Computed values

Compound	Symmetry	Functional	Shear modulus [GPa]	Young's modulus E [GPa]	lab value
cristobalite-type PON	I2$_1$2$_1$2$_1$	r2SCAN meta-GGA	60	133	-
tetragonal Ni8 Pd1	I4/mmm	r2SCAN meta-GGA	99	257	-
tetragonal As2 Ca1 O8 Pb1	I$\bar{4}$m2	r2SCAN meta-GGA	49	128	-
tetragonal Ba1 Ni2 O2	I4$_1$/amd	r2SCAN meta-GGA	18	50	-
orthorhombic Ca1 Pd1 Sn1	Pnma	r2SCAN meta-GGA	27	71	-
cubic Cs1 Fe12 La1 O20	F23	r2SCAN+U	29	77	-
Rh2BeAl	P4/mmm	r2SCAN meta-GGA	119	303	-
Mn2FeBe	Imm2	r2SCAN meta-GGA	67	164	-
cubic Mn3 Sn2 Ti3	Pn$\bar{3}$m	r2SCAN meta-GGA	43	113	-
CoPt4Be3	P4/mmm	r2SCAN meta-GGA	104	270	-
rhombohedral Cd1 Mn2 O6 U1	R3	r2SCAN+U	38	103	-
cubic H6 Mg1 Mn7	Fm$\bar{3}$m	r2SCAN meta-GGA	67	162	-
rhombohedral Ca3 Ir1 O6	R$\bar{3}$	r2SCAN meta-GGA	48	125	-
tetragonal Mg2 O4 Si1	P$\bar{4}$2$_1$m	r2SCAN meta-GGA	36	96	Mg2 O4 Si1 (Pnma): Young's modulus 198 GPa (296 K, from the bulk modulus and Poisson's ratio measured by Chung); Mg2 O4 Si1 (β): shear modulus 114 GPa (298 K, Voigt-Reuss-Hill average)
hexagonal As1 Ru1 V1	P$\bar{6}$2m	DFT (PBEsol)	91	239	-
Ti4MnC5	I4/m	r2SCAN meta-GGA	185	447	-
rhombohedral Mg4 N8 Ti3 V1	R$\bar{3}$m	r2SCAN meta-GGA	156	377	-
monoclinic Cr1 O6 V2	Pc	r2SCAN+U	76	199	-
tetragonal Bi1 Ir2 Sc5	I4/mcm	r2SCAN meta-GGA	18	50	-
triclinic O8 P2 Zn3	P$\bar{1}$	r2SCAN meta-GGA	40	105	-
orthorhombic Mo1 O4 Sc1	Pbcn	r2SCAN+U	85	221	-
hexagonal Co1 Pd1 Si1	P$\bar{6}$2m	r2SCAN meta-GGA	74	197	-
orthorhombic Co4 Pt1 Rh5	Amm2	r2SCAN meta-GGA	105	274	-
LaCuO3	Pm-3m	r2SCAN meta-GGA	110	277	-
cubic Ba1 In3 Mn1	Pm$\bar{3}$m	r2SCAN meta-GGA	27	66	-
monoclinic B2 Ga1 O6 Y1	C2	r2SCAN+rVV10	44	116	-
hexagonal Co1 La1 Sn1	P6$_3$/mmc	r2SCAN meta-GGA	38	96	-
triclinic B3 La2 N6 Y1	P$\bar{1}$	r2SCAN+rVV10	58	153	-
anti-CdI2-type Ti$_2$O	-	r2SCAN meta-GGA	121	301	-
hexagonal Mn3 V1 Zr2	P6$_3$/mmc	r2SCAN meta-GGA	62	147	-
Ti3VFe2C	Fd-3m	r2SCAN meta-GGA	94	234	-
tetragonal Co1 K1 O2	I$\bar{4}$2d	r2SCAN meta-GGA	30	79	-